Calculated properties

When TiMoGeC3 (P3m1, trigonal) ((0001) biaxial strain, ε = -1.6%) is calculated with PET-MAD-S 1.6 (machine-learned potential), the lowest optical-branch frequency at the BZ center (negative for an imaginary mode) is 54.25 cm-1.
When CaMn2Si2N (I4/mmm) is calculated with r2SCAN (remark: not the ground state; without LO-TO splitting), the highest Γ-point phonon frequency is 982 cm-1.
When Pb4CdSTe4 (R-3m, rhombohedral) is calculated with GW (G0W0 from r2SCAN), the computed minimum vertical band gap is 1.060 eV.
We ran PET-MAD-S 1.6 (machine-learned potential) on In6As5Sb (P3m1) and found that its compression modulus is 54 GPa.
When Cu3Sn (P6_3/mmc, hexagonal) ((11-20) biaxial strain, ε = -1.5%) is calculated with r2SCAN+rVV10, the computed energy band gap is 0.00 eV. In experiments on unstrained Cu3Sn (Cmcm), the band gap is 0 eV (metallic, no gap).
We ran PBEsol on scheelite-type BaMoO4 (I41/a) (+1.5% biaxial strain in the (001) plane) and found that its volume per atom is 16.6 Å3/atom. Experiment gives unstrained BaMoO4 (I41/a) a volume of 16.67 Å³/atom (298 K, diffraction).
When HfAuIn (F-43m, cubic) is calculated with PBEsol (remark: doubtful), the ε_s is 24.6.
When GaPSe4 (P-42c, tetragonal) is calculated with PET-OMat-S+D3(BJ) (machine-learned potential) (remark: doubtful: it relaxed to a cell whose proportions differ from the given one's by over 8%), the VRH shear modulus G is 12.59 GPa, the VRH-averaged elastic modulus E is 31.22 GPa, the elastic stiffness c11 is 76.44 GPa, the elastic stiffness c12 is -2.46 GPa, the elastic stiffness c13 is 7.11 GPa and the elastic stiffness c33 is 23.78 GPa.
We ran r2SCAN on Y4SiSeS2 (P2/m) and found that its λ_ep is 0.317 and its conduction-electron mean free path at room temperature is 8.874 nm.
We ran PBEsol on RbNa2NbO4 (I-42m) and found that its mass per unit volume is 3.588 g/cc, its mean NN distance is 2.099 angstrom, its lattice parameter a is 5.908 angstrom, its unit cell dimension c is 7.647 angstrom and its ⟨d_NN⟩ (Na site, 4-fold coordination) is 2.325 angstrom.
We ran MS-B86bl on Mn4CP (I422) and found that its DOS near E_F (about ±0.2 eV) is 0.745 states/eV per atom, its spin polarization near the Fermi level is 28.40 % and its largest local spin magnetic moment μ_spin is 2.313 Bohr magnetons.
We ran BEEF-vdW on Ga3Al4P6As (R3m, rhombohedral) and found that its orientationally averaged effective hole mass (harmonic average) is 0.285 m₀.
When SrCa3O4 (Pm-3m, cubic) ((001) biaxial strain, ε = +3%) is calculated with vdW-DF-C09, the volume per atom is 15.2 Å3/atom.
We ran HSE06 on Tl2Ga3P3S3 (Pm, monoclinic) and found that its ΔH_f is -0.35 eV atom⁻¹.
We ran r2SCAN on HfZr2Nb6Mo3 (Cmmm) and found that its volume per atom is 18.5 Å3/atom.
We ran optB88-vdW on Fe2CoPtNi2 (P4mm) and found that its DOS near E_F (about ±0.2 eV) is 0.987 states/eV per atom, its spin polarization near the Fermi level is -61.41 % and its largest local spin magnetic moment μ_spin is 2.662 Bohr magnetons.
We ran PBEsol on Mg4Au4GaSn3 (P-43m, cubic) and found that its compression modulus is 77 GPa.
We ran r2SCAN on InGa3AlSb5 (R3m, rhombohedral) (remark: without LO-TO splitting) and found that its highest Γ-point phonon frequency is 322 cm-1.
When Na2InAlSe2S2 (C2, monoclinic) is calculated with evGW0@PBEsol, the computed energy band gap is 3.77 eV.
We ran r2SCAN on barium zirconate (R-3c, rhombohedral) (remark: doubtful) and found that its volume per atom is 14.9 Å3/atom. In experiments on BaZrO3 (Pm-3m), the volume is 14.73 Å³/atom (diffraction).
When MoMn2Pt (P4/mmm) is calculated with TM (remark: doubtful: it relaxed to a cell whose proportions differ from the given one's by over 8%), the DOS near E_F (about ±0.2 eV) is 0.767 states/eV per atom, the Fermi-surface average of v_F is 2.948 10⁵ m/s, the spin polarization near the Fermi level is -39.60 % and the largest local spin magnetic moment μ_spin is 2.603 Bohr magnetons.
We ran PBEsol on Sc2O2ClBr (P4mm, tetragonal) and found that its volume per atom is 17.3 Å3/atom.
When AgAl3As2Te2 (P-4m2, tetragonal) ((100) biaxial strain, ε = +0.8%) is calculated with PBEsol (remark: doubtful), the mean high-frequency relative permittivity is 9.623 and the static refractive index n(0) averaged over directions is 3.102.
When PbCdSn2Sb4 (I-4) (+0.8% biaxial strain in the (001) plane) is calculated with PET-OMat-S (machine-learned potential), the lowest optical-branch frequency at the BZ center (negative for an imaginary mode) is 19.78 cm-1.
We ran AK13 on NbRuP (F-43m) and found that its orientationally averaged effective hole mass (harmonic average) is 0.648 m₀.
When InGa3Te2S2 (P3m1, trigonal) (shear strain of +3.38% between the [1-100] and [11-20] directions) is calculated with HSE12s, the computed energy band gap is 0.49 eV.
We ran MACE-MPA-0 (machine-learned potential) on BaNiIn (P63/mmc) and found that its lowest optical-branch frequency at the BZ center (negative for an imaginary mode) is 44.78 cm-1.
We ran HSE06 on Nb4Se3S (P-6m2) (at 15 GPa) (remark: without LO-TO splitting) and found that its highest Γ-point phonon frequency is 421 cm-1.
We ran HISS+SOC on AuCuIn2Te4 (I-4, tetragonal) and found that its effective mass of electrons is 0.06 m₀.
We ran MACE-MPA-0 (machine-learned potential) on LaAuCdGe2 (I-4m2, tetragonal) and found that its VRH shear modulus G is 24.86 GPa, its VRH-averaged elastic modulus E is 67.21 GPa, its elastic stiffness c11 is 121.2 GPa, its elastic stiffness c12 is 50.67 GPa, its elastic stiffness c13 is 56.22 GPa and its elastic stiffness c33 is 110.5 GPa.
When Sr2CaO3 (P-3m1, trigonal) ((0001) biaxial strain, ε = -0.5%) is calculated with rSCAN, the volume per atom is 15.9 Å3/atom.
When BeMgSi2As4 (I-42m, tetragonal) is calculated with PBEsol, the computed energy band gap is 0.32 eV.